With DFT (PBEsol), we obtain for zinc-blende GaSb a Vickers hardness (empirical model) of 4.649 GPa, a polycrystalline longitudinal elastic wave velocity v$_l$ of 4.084 km/s, a polycrystalline transverse sound velocity of 2.351 km/s and a Debye characteristic temperature from elastic data of 254.3 K. In experiments on it, the Vickers hardness is 4.2 GPa (sphalerite), the longitudinal speed of sound is 4.3 km/s, the transverse speed of sound is 2.52 km/s and the Debye temperature is 267 K (sphalerite, 298 K). With PET-OMAD-S (machine-learned potential), we obtain for ordered InP$_{0.75}$As$_{0.25}$ (space group P$\bar{4}$3m) a Vickers hardness (empirical model) of 4.520 GPa, a polycrystalline longitudinal elastic wave velocity v$_l$ of 4.517 km/s, a polycrystalline transverse sound velocity of 2.449 km/s and a Debye characteristic temperature from elastic data of 274.3 K. Calculations on In3AlSb4 (space group P-43m) with PET-OMAD-S (machine-learned potential) yield a Vickers hardness (empirical model) of 3.315 GPa, a polycrystalline longitudinal elastic wave velocity v$_l$ of 3.633 km/s, a polycrystalline transverse sound velocity of 2.019 km/s and a Debye characteristic temperature from elastic data of 208.5 K. With DFT (PBEsol), we obtain for ordered GaAs$_{0.75}$P$_{0.25}$ (space group P$\bar{4}$3m) a Vickers hardness (empirical model) of 6.876 GPa, a polycrystalline longitudinal elastic wave velocity v$_l$ of 5.150 km/s, a polycrystalline transverse sound velocity of 3.004 km/s and a Debye characteristic temperature from elastic data of 354.1 K. Calculations on AlB$_3$N$_4$ (space group Cm) with DFT (PBEsol) yield a Vickers hardness (empirical model) of 33.38 GPa, a polycrystalline longitudinal elastic wave velocity v$_l$ of 13.28 km/s, a polycrystalline transverse sound velocity of 8.041 km/s and a Debye characteristic temperature from elastic data of 1383 K. With PET-OMAD-S (machine-learned potential), we obtain for ordered In$_{0.25}$Al$_{0.75}$As (space group P$\bar{4}$3m) a Vickers hardness (empirical model) of 4.807 GPa, a polycrystalline longitudinal elastic wave velocity v$_l$ of 4.976 km/s, a polycrystalline transverse sound velocity of 2.732 km/s and a Debye characteristic temperature from elastic data of 313.9 K. With PET-OMAD-S (machine-learned potential), we obtain for zinc-blende InSb (space group F-43m) a Vickers hardness (empirical model) of 3.538 GPa, a polycrystalline longitudinal elastic wave velocity v$_l$ of 3.751 km/s, a polycrystalline transverse sound velocity of 2.031 km/s and a Debye characteristic temperature from elastic data of 207.1 K. In the lab, it shows a Knoop hardness of 2.16 GPa, a longitudinal speed of sound of 3.66 km/s (298 K), a transverse speed of sound of 1.91 km/s (293 K) and a Debye temperature of 202 K. With DFT (PBEsol), we obtain for Al$_3$P$_2$N (space group Cmc2$_1$) a Vickers hardness (empirical model) of 8.548 GPa, a polycrystalline longitudinal elastic wave velocity v$_l$ of 8.450 km/s, a polycrystalline transverse sound velocity of 4.613 km/s and a Debye characteristic temperature from elastic data of 603.8 K.